crystal; space group; case; method; calculated band-gap energy [eV]; observed
ordered Sc₀.₇₅Ga₀.₂₅N; Pm, monoclinic; on the lattice of In3GaN4; hybrid DFT (HSE06); 3.51; -
ordered Mg₀.₅Zn₀.₅Se₀.₅Te₀.₅; Pmm2, orthorhombic; +1.5% biaxial strain in the (001) plane; hybrid DFT (HSE06); 2.24; -
Al₆N₅P; P3m1, trigonal; +2% biaxial strain in the (0001) plane, other dimensions held; DFT (PBE); 0.00; -
Ge3Si3N8; Pm; -0.8% biaxial strain in the (001) plane; HSE06@PBE; 4.99; -
Ge₃C₂; Imm2, orthorhombic; at 8 GPa; r2SCAN+rVV10; 0.00; -
hexagonal cadmium(II) sulfide; -; -; GW (G0W0@PBE); 2.22; band gap 2.5 eV (wurtzite)
barium zirconium oxide (BaZrO₃); Cmcm, orthorhombic; on the lattice of SrZrO3; HSE06@PBE; 5.28; unstrained BaZrO3 (Pm-3m): band gap 4.97 eV (powder, 295 K, diffuse reflectance)
Fe₃Co₃Ga₂C; P4mm, tetragonal; at 6 GPa; DFT (PBEsol); 0.00; -
ordered GeS₀.₂₅Se₀.₇₅; Pm, monoclinic; at 2 GPa; hybrid DFT (HSE06); 1.05; GeS0.25Se0.75 (alloy, Pnma): band gap 1.27 eV (nanostructure, diffuse reflectance)
ordered In₀.₅Ga₀.₅Se₀.₇₅Te₀.₂₅; -; two-dimensional crystal, +1.5% biaxial strain in its plane; DFT (PBEsol); 1.10; -
KSbSe₂; P2/c, monoclinic; -4.5% biaxial strain in the (100) plane, other dimensions held; HSE06@PBE; 1.55; -
PbSiSb₂; R3m, rhombohedral; -; DFT-LDA; 0.00; -